crystal  space group  case  theory  result  observed
SnSiO₄  Cmmm, #65  -  LDA+U  lowest optical phonon at the zone centre (negative if imaginary) 135.8 cm⁻¹  -
Y₄Bi₃Sb  Pm-3m, #221  +4.5% shear strain between [110] and [001]  MACE-MPA-0 (machine-learned potential)  lowest optical phonon at the zone centre (negative if imaginary) 43.80 cm⁻¹  -
GeSi₅  P2/m, #10  at 3 GPa  SevenNet-0 (machine-learned potential)  lowest optical phonon at the zone centre (negative if imaginary) 91.22 cm⁻¹  -
TlScO₂  R-3m, #166  -  LDA  lowest optical phonon at the zone centre (negative if imaginary) 34.66 cm⁻¹  -
AlBN2  R3m  at 2.5 GPa  PBEsol  lowest optical phonon at the zone centre (negative if imaginary) 300.3 cm⁻¹; mean electronic relative permittivity 4.869; long-wavelength refractive index (mean over directions) 2.207; birefringence (extraordinary less ordinary index) -0.011  -
BiI₃  C2/m, #12  -  PBE+D3(BJ)  lowest optical phonon at the zone centre (negative if imaginary) 31.52 cm⁻¹; mean electronic relative permittivity 6.532; long-wavelength refractive index (mean over directions) 2.556  BiI3 (R-3): electronic permittivity 7.1 (in the basal plane), refractive index 3.13 (single crystal, at 1000 nm)
zinc-blende AlP  F-43m  +2.4% uniaxial strain along [110]  PBE  lowest optical phonon at the zone centre (negative if imaginary) 418.1 cm⁻¹  -
CaMgPt₃O₈  R3m, #160  -  MACE-MPA-0 (machine-learned potential)  lowest optical phonon at the zone centre (negative if imaginary) 124.2 cm⁻¹  -
MoZrN₂  P6₃/mmc, #194  -  MACE-MPA-0 (machine-learned potential)  lowest optical phonon at the zone centre (negative if imaginary) 95.12 cm⁻¹  -
IrAl2  I4/mmm  -  MACE-MPA-0 (machine-learned potential)  lowest optical phonon at the zone centre (negative if imaginary) 185.2 cm⁻¹  -
ZrTiO₄  I-4m2, #119  +0.5% uniaxial strain along [110]  PBEsol  lowest optical phonon at the zone centre (negative if imaginary) -141.1 cm⁻¹  -
ScCuTe2  P3m1  -1% uniaxial strain along [11-20]  PET-OMat-S+D3(BJ) (machine-learned potential)  lowest optical phonon at the zone centre (negative if imaginary) 70.00 cm⁻¹  -